First-principles data

With HSE06, we obtain for In3AlP4 (R3m, no. 160) (lattice fixed to that of In3AlAs4) a computed min. direct gap of 1.186 eV. In the lab, In3AlP4 (alloy, P63mc) shows a band gap of 2.05 eV (nanostructure, 300 K, cathodoluminescence).
With SevenNet-l3i5 (machine-learned potential), we obtain for SrPb2SnTe4 (P2/m, no. 10) (lattice fixed to that of CaPb2SnTe4) a frequency of the lowest Γ-point optical mode (negative values denote imaginary frequencies) of 18.23 cm^-1.
With optPBE-vdW, we obtain for RbCdP (P4/nmm) a directionally averaged hole effective mass (harmonic mean) of 0.529 m_0, a G_VRH of 15.55 GPa, a VRH Young's modulus of 39.41 GPa, an elastic stiffness coefficient c11 of 59.41 GPa and an elastic stiffness coefficient c12 of 16.28 GPa.
Calculations on PbCrF6 (R-3, no. 148) (lattice fixed to that of CaCrF6) with PBEsol (remark: without LO-TO splitting) yield a highest optical phonon frequency at Γ of 585 cm^-1.
With LC-ωPBE+SOC, we obtain for LaInSeS (Pm, no. 6) a computed band gap of 4.80 eV.
Calculations on LiTlCl2 (Cmcm, no. 63) ((010) plane strained biaxially by -1.5%) with WC yield a computed min. direct gap of 3.628 eV.
With rSCAN, we obtain for ZrCu6Al (P4/mmm, no. 123) a near-Fermi-level density of states (DOS, window half-width ≈ 0.2 eV) of 0.523 states/eV per atom.
Calculations on Pb3CdSTe3 (Amm2, no. 38) with PET-OMAD-S (machine-learned potential) yield a volume per atom of 31.6 Å^3/atom.